Calculated properties

When the gold indium telluride AuInTe₄ (C2/m) (-1.5% (001) biaxial strain) is calculated with r²SCAN (remark: without LO-TO splitting), the maximum zone-center phonon frequency (no LO-TO splitting) is 174 cm⁻¹.
When the Eu-Bi compound Eu₃Bi₂ (P3̄m1) is calculated with HSE12s (remark: without LO-TO splitting), the maximum zone-center phonon frequency (no LO-TO splitting) is 100 cm⁻¹.
We ran optB86b-vdW on the zirconium telluride ZrTe₂ (R3̄m) (remark: without LO-TO splitting) and found that its maximum zone-center phonon frequency (no LO-TO splitting) is 210 cm⁻¹.
When Li2InGaTe4 (I-4) (at 8 GPa) is calculated with r²SCAN (remark: without LO-TO splitting), the maximum zone-center phonon frequency (no LO-TO splitting) is 483 cm⁻¹.
We ran PET-OMAD-S (machine-learned potential) on the Mg-Cu-In compound MgCu₆In (P6̄m2) (remark: without LO-TO splitting) and found that its maximum zone-center phonon frequency (no LO-TO splitting) is 291 cm⁻¹.
When Zn₂HgSTe₂ (Imm2) (using the Cd₂HgSTe₂ cell parameters) is calculated with PBEsol (remark: without LO-TO splitting), the maximum zone-center phonon frequency (no LO-TO splitting) is 202 cm⁻¹.
We ran r²SCAN on the tin silicide Sn₅Si₇ (Cm) (remark: without LO-TO splitting) and found that its maximum zone-center phonon frequency (no LO-TO splitting) is 474 cm⁻¹.
When ordered ZnS₀.₆Te₀.₄ (I4̄m2) is calculated with r²SCAN (remark: without LO-TO splitting), the maximum zone-center phonon frequency (no LO-TO splitting) is 303 cm⁻¹.
We ran PBEsol on ordered GaAs₀.₈Sb₀.₂ (R3m) (remark: without LO-TO splitting) and found that its maximum zone-center phonon frequency (no LO-TO splitting) is 263 cm⁻¹.
We ran HSE06 on T′-La2CuO4 (I4/mmm) (-2.25% biaxial strain in the (100) plane, other dimensions held) (remark: without LO-TO splitting) and found that its maximum zone-center phonon frequency (no LO-TO splitting) is 525 cm⁻¹. When unstrained La2CuO4 (Cmce) is measured, the highest zone-centre phonon is 684 cm⁻¹ (10 K, infrared reflectance with Kramers-Kronig analysis).
When Sn2PbGeSe8 (P2/m) (+3% shear strain between [100] and [010]) is calculated with rVV10 (remark: without LO-TO splitting), the maximum zone-center phonon frequency (no LO-TO splitting) is 182 cm⁻¹.
When the tin selenide SnSe (P3m1) (-1.2% (0001) biaxial strain) is calculated with r²SCAN+rVV10 (remark: without LO-TO splitting), the maximum zone-center phonon frequency (no LO-TO splitting) is 210 cm⁻¹.
When Si5GeSn4 (R3m) (at 4 GPa) is calculated with MACE-MPA-0 (machine-learned potential) (remark: without LO-TO splitting), the maximum zone-center phonon frequency (no LO-TO splitting) is 443 cm⁻¹.
When the Sr-Au-Zn compound SrAu₂Zn (R3̄m) is calculated with PBEsol (remark: without LO-TO splitting), the maximum zone-center phonon frequency (no LO-TO splitting) is 173 cm⁻¹.
We ran BEEF-vdW on YCo2Ge2 (I4/mmm) (+1.5% biaxial strain in the (001) plane) (remark: without LO-TO splitting) and found that its maximum zone-center phonon frequency (no LO-TO splitting) is 285 cm⁻¹.
We ran MACE-MPA-0 (machine-learned potential) on AlB2-type ZrB₂ (P6/mmm) (remark: without LO-TO splitting) and found that its maximum zone-center phonon frequency (no LO-TO splitting) is 713 cm⁻¹.